First-principles data

WC run on D022 VPd3 (I4/mmm), (100) surface, 7.6 Å film (remark: doubtful) finished: work function φ = 4.64 eV
vdW-DF-cx run on ordered Cs0.5Rb0.5Cl0.5I0.5(11-20) (R3m), 7.7 Å film finished: electron affinity = 1.19 eV
vdW-DF-C09 run on CSSiZn (R3m) (remark: doubtful: it includes the strain energy of another functional's geometry) finished: ΔE_f = 0.26 eV atom⁻¹
PBEsol run on NaBi, (110) film, about 12 Å thick ({100} on the underlying cubic axes), with Li for the outermost Na finished: average nearest-neighbor distance = 3.250 Å, thickness between the outermost atoms = 9.587 Å, distance from a substituted site to the nearest host atom in the film = 3.164 Å
PBEsol run on AlAs3In2(010) (Imm2), 12.6 Å film finished: surface energy = 0.57 J/m2
r2SCAN run on Mg2Pr (I41/amd) finished: volume = 28.5 Å3/atom [measured: Mg2Pr (Fd-3m): volume 27.33 Å³/atom (diffraction)]
PBE run on Nb2AsP (Imm2), (010) surface, 6.8 Å film (remark: doubtful: it includes the strain energy of another functional's geometry) finished: surface energy = 2.38 J/m2
PBEsol run on BaF8PbSn2, neutral F vacancy (site 3 of 4) in a sheet, 24-atom cell (remark: doubtful) finished: electron affinity = 2.72 eV
PBEsol run on Ni2B (I4/mcm) finished: DOS within ~0.2 eV of E_F = 0.607 states/eV per atom
PBEsol run on PtNiGe2 (Pmn21), (100) surface, 3.6 Å film finished: surface energy = 1.19 J/m2
SCAN run on rock-salt HfC (Fm-3m) finished: volume = 12.3 Å3/atom
PBEsol run on C2HfSi(11-20) (P63mc), 6.7 Å film finished: electron affinity = 2.85 eV
revTPSS run on ordered NiPt3Ge0.5Si1.5 (Pm) (remark: doubtful: it includes the strain energy of another functional's geometry) finished: E_mix (ref. Ni8GeSi3 and Pt8GeSi3, both Pm) = 39.59 meV/atom
r2SCAN run on ordered Ge0.5Si0.5O2(010) (P21/c), 8.7 Å film finished: valence band maximum below the vacuum level = 8.85 eV
HSE06 run on CdO, freestanding sheet finished: valence band maximum below the vacuum level = 4.93 eV
PBEsol+D3(BJ) run on CdCl2-type Br2Cd finished: theoretical energy band gap = 2.63 eV [measured: band gap 4.47 eV]
PBE run on BGaSbTi6 (P-6), neutral Ti vacancy (14-fold site), 27-atom cell, from the pure elements finished: E_f = 3.44 eV
r2SCAN run on quartz (O2Si) (P3221), substitutional N impurity at the O site, 1 in 18 finished: total spin moment per cell = 1 Bohr magnetons, highest spin moment of any atom = 0.545 Bohr magnetons
SevenNet-l3i5 (machine-learned potential) run on ordered Si1.5Ge1.5N4 (Pm) finished: ΔE_f = -0.59 eV atom⁻¹
r2SCAN run on CuNiSb2 (P-3m1) finished: ΔE_f = -0.14 eV atom⁻¹
vdW-DF-cx run on hcp Hf finished: DOS within ~0.4 eV of E_F = 0.874 states/eV per atom
PBEsol run on AlGaS3(100) (C2/m), 22.7 Å film finished: average nearest-neighbor distance = 2.286 Å, film thickness measured between the outermost atomic centers = 20.65 Å, minimum nearest-neighbour distance = 2.231 Å
PBE run on cubic double perovskite AlO6Sr2Ta, neutral Al-on-Ta antisite, 40-atom cell (remark: doubtful: the moment doesn't fit the electron count, so bands are partly filled on this k-mesh) finished: total spin moment per cell = 1.332 Bohr magnetons, highest spin moment of any atom = 0.122 Bohr magnetons
vdW-DF-cx run on Na6SbBi (P-6m2) (remark: doubtful: it includes the strain energy of another functional's geometry) finished: ΔE_f = -0.40 eV atom⁻¹
PBE run on Co2Fe3Pt(110) (P4/mmm), 5.9 Å film finished: surface energy = 2.22 J/m2
PBE+D3(BJ) run on BiSbTe3 (R3m), freestanding sheet, 2 layers finished: cleavage energy E_cl = 0.47 J/m2
PET-MAD-S 1.6+D3(BJ) (machine-learned potential) run on MoSSe (R3m), substitutional Br impurity at the S site, under -3% of biaxial strain in the (0001) plane (on the ordered crystal's own axes), 1 in 12 finished: energy of substitution = 1.02 eV
WC run on ε-FeSi-type NiSi(001), 11.3 Å film (remark: doubtful: it includes the strain energy of another functional's geometry) finished: surface energy = 1.09 J/m2
LDA run on YSc3InN5 (I4mm), (110) surface, 9.2 Å film finished: theoretical direct band gap = 0.637 eV
PBEsol run on O4SiTi(010) (Cmmm), 15.7 Å film finished: valence band maximum below the vacuum level = 7.55 eV
MACE-MPA-0 (machine-learned potential) run on ScZrCu2 (P4/mmm) finished: ΔE_f = -0.19 eV atom⁻¹
PBEsol run on As2CoNi(11-20) (P-3m1), 5.4 Å film finished: DOS within ~0.2 eV of E_F = 0.786 states/eV per atom